pyrochroite Mn(OH)2 (P-3m1)
functional: r2SCAN+U+rVV10
V/N: 8.7 A^3/atom
experimental value: volume = 8.20 Å³/atom (300 K, diffraction)

CoCl2 (Pa-3)
functional: DFT (PBE)
net magnetic moment μ: 0.00 μB/atom

orthorhombic BiOF (Pnma)
functional: hybrid DFT (HSE06)
calculated E_g^dir: 4.65 eV
experimental value: BiOF (P4/nmm): band gap = 3.4 eV

cubic TiW5Tc2 (Pn-3m)
functional: DFT (r2SCAN)
ΔH_f: -0.13 eV per atom

monoclinic BiSbS2F2 (P2_1)
functional: hybrid DFT (HSE06)
calculated band gap: 2.25 eV

tetragonal TiMnSb4 (I422)
functional: DFT (r2SCAN)
energy of antiparallel relative to parallel spins with identical cell and atomic positions: 100.0 meV per magnetic atom
change in E_AFM − E_FM per 1% volume expansion: 0.98 meV per magnetic atom
relative volume excess of the ferromagnetic state over the antiparallel spin state: 0.16 %
ferromagnetic moment size normalised to that in the antiparallel configuration: 1.00

monoclinic LiSbBr4 (P2/m)
functional: HSE06+D3
calculated E_g^dir: 2.72 eV
calculated band gap including spin-orbit coupling: 2.28 eV
density: 4.46 g/cm³
formation energy ΔE_cp relative to the most competing phases: 40 meV/atom

FePtGe2 (P21/m)
functional: DFT (r2SCAN)
V/N: 15.1 A^3/atom

tetragonal EuCu2Si2 (I4/mmm)
functional: DFT (r2SCAN)
calculated band gap: 0.00 eV

tetragonal Ba(OH)Cl·2H2O (P4/nmm)
functional: r2SCAN+rVV10
shear modulus G: 16 GPa
Young's modulus (Y): 41 GPa

rhombohedral HfTaGaC (R3m)
functional: DFT (r2SCAN)
shear modulus G: 97.4 GPa
Young's modulus (Y): 247 GPa

rhombohedral AgScSe2 (R-3m)
functional: G0W0@r2SCAN
lowest direct r2SCAN+G0W0 bandgap: 2.84 eV
E_g,dir − E_g (G0W0 on r2SCAN): 0.64 eV

RbRa2SbBr2 (P-3m1)
functional: r2SCAN+rVV10
V/N: 43.7 A^3/atom

orthorhombic Hf2Zr3SnSb3 (Cmcm)
functional: r2SCAN+rVV10
ΔH_f: -0.70 eV per atom

trigonal CuNb2S4 (P3m1)
functional: r2SCAN+rVV10
maximum local magnetic moment: 0.08 μ_B
spontaneous magnetization: 0.01 T
absolute spin polarisation at the Fermi level: 14 %

ThNi2Si (Cmcm)
functional: DFT (r2SCAN)
net magnetic moment μ: 0.00 μB/atom

tetragonal LuCo2B2 (I4/mmm)
functional: DFT (r2SCAN)
ΔH_f: -0.54 eV per atom

monoclinic SrSiO3 (P2_1/c)
functional: DFT (r2SCAN)
density: 3.71 g/cm³
atomisation energy per atom: 6.22 eV per atom
experimental value: SrSiO3 (hexagonal SrSiO3): density = 3.65 g/cm³ (single crystal)

orthorhombic LiBiO2 (Ibam)
functional: r2SCANh
net magnetic moment μ: 0.00 μB/atom

tetragonal Li3Mn2NiP3 (P4/nmm)
functional: DFT (r2SCAN)
maximum local magnetic moment: 3.51 μ_B
spontaneous magnetization: 0.00 T
absolute spin polarisation at the Fermi level: 0.0 %
energy gain of the FM state over the most stable alternative spin configuration: -413 meV per magnetic atom

Rb4OIBr (I4mm)
functional: r2SCAN+rVV10
V/N: 37.1 A^3/atom

orthorhombic IrSI (Pnma)
functional: r2SCAN+rVV10
net magnetic moment μ: 0.00 μB/atom

Li2ZrI6 (P-31m)
functional: r2SCAN+rVV10
net magnetic moment μ: 0.00 μB/atom

cubic CsTlPdF6 (F-43m)
functional: hybrid DFT (HSE06)
calculated E_g^dir: 2.79 eV
density: 5.56 g/cm³

monoclinic Ge3O4F4 (P2_1/c)
functional: r2SCAN+rVV10
shear modulus G: 48 GPa
Young's modulus (Y): 120 GPa

tetragonal KNiTl(CN)2 (P4/mmm)
functional: DFT (r2SCAN)
density: 4.60 g/cm³
formation energy ΔE_cp relative to the most competing phases: 22 meV/atom
atomisation energy per atom: 4.82 eV per atom
D(E_F): 0.10 per eV per atom

trigonal Gd3BrCl5 (P-3m1)
functional: r2SCAN+rVV10
density: 5.07 g/cm³
formation energy ΔE_cp relative to the most competing phases: 2 meV/atom
atomisation energy per atom: 4.67 eV per atom

trigonal CaGe2Cl4 (P-3m1)
functional: DFT (r2SCAN)
density: 2.64 g/cm³
formation energy ΔE_cp relative to the most competing phases: 34 meV/atom
atomisation energy per atom: 3.68 eV per atom

orthorhombic Li4GeSe4 (Fmm2)
functional: DFT (r2SCAN)
V/N: 22.1 A^3/atom

cubic MgMnCd2 (Fm-3m)
functional: DFT (r2SCAN)
density: 6.62 g/cm³
atomisation energy per atom: 1.79 eV per atom
D(E_F): 0.304 per eV per atom

orthorhombic Li4CuZnO4 (Pmm2)
functional: DFT (r2SCAN)
net magnetic moment μ: 0.00 μB/atom

triclinic Cu2Mn3F10 (P-1)
functional: r2SCAN+U
density: 4.36 g/cm³
formation energy ΔE_cp relative to the most competing phases: 43 meV/atom